| crystal | symmetry | case | method | remark | calculated band gap [eV] | experiment |
|---|---|---|---|---|---|---|
| ZnTe | F-43m | +1.2% shear strain between [110] and [001] | HISS | - | 2.61 | unstrained ZnTe (F-43m): band gap 2.39 eV (2 K) |
| Ni2FeGaN | P4/mmm | - | hybrid DFT (HSE06) | - | 0.00 | - |
| MnIr4CuAl2 | P4/mmm | - | PBEsol+DMFT | - | 0.00 | - |
| PS2 | C2 | - | HSE06+D3 | - | 2.96 | - |
| Ca2TaIr4Si3 | P-4m2 | - | hybrid DFT (HSE06) | - | 0.00 | - |
| In3Ga5Se5S3 | P3m1 | at 2 gigapascals | rev-vdW-DF2 | - | 0.60 | - |
| AlMnPd6 | P4/mmm | - | OFR2 | - | 0.00 | - |
| In2Ga2Sb3As | Pm | - | r2SCAN+D3(BJ) | - | 0.00 | - |
| RbErS2 | R-3m | uniaxially strained by +2% along [1-100] | hybrid DFT (HSE06) | doubtful: the k-points may have missed a band edge, or a crossing of bands | 3.26 | - |
| C5H5FBrN | P21/m | at 6 gigapascals | r2SCAN+D3(BJ) | - | 2.41 | - |
| Hg3Be5S7Se | P3m1 | +2.4% biaxial strain in the (10-10) plane, other dimensions held | CAM-B3LYP | - | 3.89 | - |
| MnZn3Te2Se2 | Cmm2 | - | DFT (r2SCAN) | not the ground state | 1.36 | - |
| TlSe-type In0.5Ga0.5Te | I4/mcm | -2% biaxial strain parallel to (100) | DFT (r2SCAN) | - | 0.00 | - |
| La3Pt2Ge2 | Immm | - | vdW-DF-cx | - | 0.00 | - |
| Cs2RbAsF6 | Fm-3m | - | HSEsol | - | 5.68 | - |
| PtAl4Ga | P4/mmm | on the lattice of PtAl4Si | DFT (LDA) | - | 0.00 | - |
| ordered InP0.5As0.5 | P-4m2 | - | DFT (PBEsol) | doubtful: the gap is so narrow that the bands may be crossed or inverted | 0.06 | - |
| SrZrSbPO8 | Cm | on the lattice of SrZrSbAsO8 | DFT (PBEsol) | - | 2.87 | - |
| ordered Sc2Se1.5Te1.5 | R-3m | +1.5% biaxial strain parallel to (0001), zero out-of-plane strain | HSE06+D3 | - | 1.28 | - |
| Cr2TaMoC4 | Pmm2 | - | hybrid DFT (HSE06) | - | 0.00 | - |
| V4N | Pm-3m | +1% biaxial strain in the (110) plane | hybrid DFT (HSE06) | - | 0.00 | - |
| NiPd4In | Cmmm | at 1.5 GPa | HISS | doubtful: it relaxed to a cell whose proportions differ from the given one's by over 8% | 0.00 | - |
| In6GaN7 | R3 | - | r2SCAN0 | - | 1.67 | - |
| Ba2Sc2O5 | Pbam | at 4 gigapascals | DFT (r2SCAN) | - | 3.19 | - |